La5Au2 in C2/c; DFT (r2SCAN); ħω_p (r²SCAN): 1.90 eV; r2SCAN resistivity of a square wire of width 8 nm at 300 K: 264.7 μΩ cm; ρph(77 K) from Ziman's formula with r2SCAN: 61.24 μΩ cm; Drude momentum relaxation time at T = 300 K calculated with r²SCAN: 5.2 fs; temperature coefficient of the phonon-limited resistivity at 300 K in r2SCAN: 0.338 % per K; resistivity anisotropy ρ_max/ρ_min: 1.23
Ag2ZnGeTe4 in I-4; DFT (r2SCAN); electronic dielectric permittivity εel (r2SCAN meta-GGA): 11.76
In5As3Se3 in Cm; hybrid DFT (HSE06); computed Eg: 0.99 eV
δ′-NbN in P63/mmc; DFT (r2SCAN); λ⟨ω²⟩ (r2SCAN, with any SOC correction): 314 meV²; logarithmically averaged phonon energy ħω_log: 31.7 meV
NaNb2O4(AsO4) in P21/c; DFT (r2SCAN); net spin moment: 0.00 μ_B/atom
Heusler Fe2VAl; DFT (r2SCAN); a-axis lattice thermal conductivity at 300 K (r2SCAN, phonon BTE): 89.94 W/m-K; b-axis κl at T = 300 K obtained by solving the BTE with the r²SCAN functional: 89.94 W/m-K; lattice thermal conductivity κL in the c direction at 300 K from the phonon BTE with the r2SCAN functional: 89.94 W/m-K; thermal-conductivity-weighted median phonon mean free path at 300 K from r2SCAN BTE calculations: 67.8 nm; r2SCAN-BTE orientationally averaged lattice thermal conductivity at 300 K in the isotopically pure limit: 97.73 W/m-K; Γ_4ph/Γ_total of heat-carrying phonons at 300 K (r2SCAN, BTE): 6.2 %; vs measured: thermal conductivity 26 W/(m K) (polycrystal, 300 K, less the electrons' part, laser flash and 3-omega), thermal conductivity 27 W/(m K) (298 K)
Ni3Cu in Pm-3m, (221) surface; DFT (r2SCAN); workfunction: 4.66 eV
Mn5Ga in Cmmm; DFT (r2SCAN); intermediate principal plasma energy normalized to the largest: 0.99; α_sol (flat surface): 45 %; visible light transmittance of a film 10 nm thick: 34 %; plasmonic FOM (−Re ε/Im ε) at 633 nm: 0.00; reflectivity at 633 nm: 47 %; 633 nm reflectivity contrast between light polarizations: 7 points
Ta3AlC2 in P63/mmc; r2SCAN, from the optical spectrum; conduction-electron plasma energy: 1.79 eV
Mg3Hg2Se5 in Imm2, temperature: 300; hybrid DFT (HSE06); HSE06-BTE average κ_lat at 300 K with no isotope scattering: 1.80 W/m-K; fraction of the scattering of heat-carrying phonons arising from four-phonon (4ph) processes in an HSE06 Boltzmann transport calculation at 300 K: 25.0 %; MFP below which phonons contribute 50% of κ_lat at 300 K (HSE06, BTE): 35.7 nm
Ta2CuGa3 in P63/mmc; DFT (r2SCAN); net spin moment: 0.00 μ_B/atom
Li2Nb4O11 in R-3c; r2SCANh; mean atomic volume: 11.9 Å³ per atom